## AlInPAs (space group R3m)
PET-OMat-S (machine-learned potential) results
lowest optical phonon at the zone centre (negative if imaginary): 67.07 cm⁻¹

## Co3Ni4Ag (space group P2/m)
SevenNet-0 (machine-learned potential) results
bulk modulus: 186 GPa

## Zn2AgPt2Gd (space group Imm2), under biaxial strain of -1.2% in the (001) plane
PET-OMat-S (machine-learned potential) results
energy relative to the unstrained cell: 2.722 meV/atom
mean in-plane stress, positive in tension: -2.131 GPa

## mu-Co6Ta7, +0.75% [0001]/[11-20] shear strain
EAM (force field) results
energy relative to the unstrained cell: 0.060 meV/atom
shear stress: 0.173 GPa

## Cd2SbI (space group R-3m), lattice parameters set to Cd2AsI values
DFT-PBE results
mean distance to the nearest neighbour: 2.965 Å
mean distance from the Sb site to its 6 nearest neighbours: 2.892 Å

## Mg2CdZnO4 (space group Pm), +1.6% biaxial strain in the (001) plane, other dimensions held
MACE-MPA-0 (machine-learned potential) results
energy relative to the unstrained cell: 4.523 meV/atom
mean in-plane stress, positive in tension: 3.285 GPa

## Hg2SSe (space group Pmc21)
Stillinger-Weber (force field) results
volume: 26.6 Å³ per atom

## CsCl-type CsBr (space group Pm-3m)
TPSS results
calculated smallest direct gap: 4.642 eV
lab value: band gap = 7.3 eV

## Al2Ir (space group P4/mmm), under biaxial strain of +2% in the (001) plane
MACE-MPA-0 (machine-learned potential) results
volume: 17.6 Å³ per atom

## CuCo7Nb4 (space group P2/m)
DFT-PBEsol results
density of states within about 0.4 eV of the Fermi level: 1.452 states/eV per atom

## Zn4Si3GeN8 (space group P1)
SevenNet-0+D3(BJ) (machine-learned potential) results
volume: 10.6 Å³ per atom

## CoTlLa4O8 (space group Cmmm)
PBE+U results
net moment: 0.16 μB per atom

## WTa4N4Cl4 (space group P3m1), P = 6 GPa
vdW-DF-cx results
volume: 15.0 Å³ per atom

## AlGa2N3 (space group C2/c), lattice parameters set to Sc2AlN3 values
DFT (LDA) results
mean electron mass: 0.23 electron masses

## B3PAsSb (space group Cm)
PBE+D3(BJ) results
mean electron mass: 0.29 electron masses

## VHfN2 (space group P4/mmm)
DFT-PBE results
remark: not the ground state
energy of formation: -1.32 eV per atom

## AlInO3 (space group Cm), under biaxial strain of +1.6% in the (010) plane
PET-OMAD-S (machine-learned potential) results
energy relative to the unstrained cell: 5.647 meV/atom
mean in-plane stress, positive in tension: 4.938 GPa

## SnPbGe2 (space group Pmm2), -1.6% biaxial strain in the (100) plane
DFT-PBEsol results
density of states within about 0.2 eV of the Fermi level: 0.178 states/eV per atom
energy relative to the unstrained cell: 3.305 meV/atom
mean in-plane stress, positive in tension: -1.109 GPa

## Na2Se3 (space group Cmc21)
PET-OMat-S (machine-learned potential) results
volume: 25.4 Å³ per atom

## fluorite CaF2, under biaxial strain of +2% in the (001) plane
PBE0@PBE results
calculated smallest direct gap: 10.26 eV
lab value: unstrained CaF2 (Fm-3m): smallest direct gap = 12.1 eV (far-UV reflectance)

## In5PSb4 (space group R3m)
PET-OMat-S (machine-learned potential) results
remark: without LO-TO splitting
top optical phonon: 281 cm⁻¹

## Hf2V (space group P-3m1), -2% biaxial strain in the (0001) plane
SevenNet-0 (machine-learned potential) results
remark: doubtful: it relaxed to a cell whose proportions differ from the given one's by over 8%
volume: 19.0 Å³ per atom

## elpasolite (AlNaK2F6), -2.25% (111) biaxial strain, out-of-plane dimension fixed
DFT-PBEsol results
calculated smallest direct gap: 7.327 eV

## Bi2O2Se (space group I4/mmm), +0.8% biaxial strain in the (110) plane
DFT-PBEsol results
lattice constant a: 3.884 Å
lattice constant c: 12.25 Å
density: 9.508 g/cm³
mean distance to the nearest neighbour: 2.510 Å
shortest distance from Se to its first shell of neighbours: 3.264 Å
longest distance from Se to its first shell of neighbours: 3.884 Å
lab value: unstrained Bi2O2Se (tetragonal layered, I4/mmm): a = 3.88, c = 12.16 Å

## Pb3SSe2 (space group P-3m1)
DFT-PBEsol results
volume: 27.5 Å³ per atom

## Ga2Al4NP5 (space group P3m1)
LAK results
hole mass (harmonic mean over directions): 0.405 m_e

## TaWO4 (space group Pmn21)
DFT-PBEsol results
density of states within about 0.4 eV of the Fermi level: 0.379 states/eV per atom

## GaRuLa2O6 (space group P4/mmm)
DFT-PBE results
net moment: 0.07 μB per atom

## gamma′-AlNi3
DFT-PBE results
lattice constant a: 3.566 Å
density: 7.436 g/cm³
mean distance to the nearest neighbour: 2.522 Å
lab value: a = 3.57 Å (γ'), density = 7.5 g/cm³

## Zr2PbBaO6 (space group P4/mmm), ε_[110] = +1.5%, uniaxial
DFT-PBEsol results
lattice constant a: 4.187 Å
lattice constant c: 8.311 Å
density: 7.102 g/cm³
mean distance to the nearest neighbour: 2.250 Å
shortest distance from Pb to its first shell of neighbours: 2.930 Å
longest distance from Pb to its first shell of neighbours: 2.991 Å

## MgZnSi4O10 (space group Amm2)
DFT-PBEsol results
remark: doubtful: it includes the strain energy of another functional's geometry
energy of formation: -2.53 eV per atom

## Al4P3Sb (space group R3m)
PET-OMAD-S (machine-learned potential) results
remark: without LO-TO splitting
top optical phonon: 434 cm⁻¹